ordered In0.75Ga0.25S in #8 was studied in r²SCAN+D3(BJ), where its volume equals 25.1 Å³/atom.
Rh7In3 in #12 was studied in r2SCAN, where its formation energy equals -0.22 eV/atom.
Lu_Sc (next to 3 La and 9 Sc) in La2Sc3 in #166 (1 out of 21) was studied in HSE06, where its density of states within about 0.4 eV of the Fermi level equals 1.028 states/eV per atom.
Sc4RhPdGa2 in #166 was studied in HSE06, where its density of states within about 0.4 eV of the Fermi level equals 0.455 states/eV per atom.
Within r2SCAN, Cu2HgSnSeTe3 in Cm is found to have a density of states within about 0.4 eV of the Fermi level of 0.128 states/eV per atom.
The (11-20) surface of Pt3Pd2Zn4 in P-3m1 (8.5 Å film) was studied in r²SCAN+D3(BJ)-ATM, where its density of states within about 0.2 eV of the Fermi level equals 0.314 states/eV per atom.
Neutral H_i in Cs3H2Br in #164 (24-atom host supercell) was studied in DD-r²SCANH, where its calculated widest gap near the Fermi level equals 2.737 eV, its calculated gap between filled and empty levels equals 2.358 eV, its net spin moment of the cell equals 1 μB and its largest spin moment on one atom equals 0.034 μB.
Within LDA, a (100)-oriented TiAu4 surface in #87 (12.9 Å thick) (remark: doubtful: it includes the strain energy of another functional's geometry) is found to have a surface energy of 2.04 J/m2.
Ga2BiSbO8 in #65 was studied in HISS (remark: doubtful), where its calculated widest gap near the Fermi level equals 2.632 eV.
Measurements on ZnMoO4 (P2/c) find a band gap of 3.17 eV (powder, diffuse reflectance). ZnMoO4 in P2/c was studied in HSE06, where its calculated widest gap near the Fermi level equals 3.556 eV and its calculated gap between filled and empty levels equals 3.556 eV.
Within r²SCAN+D3(BJ), Sr substituting for K (site 2 of 2) in CsK2InCl6 in R3 (1 in 6) is found to have a calculated widest gap near the Fermi level of 2.474 eV and a calculated gap between filled and empty levels of 0.886 eV.
The (10-11) surface of BaMg2Ag2Ga2 in R-3m (11.6 Å film) was studied in optB88-vdW (remark: doubtful: it includes the strain energy of another functional's geometry), where its surface energy equals 0.94 J/m2.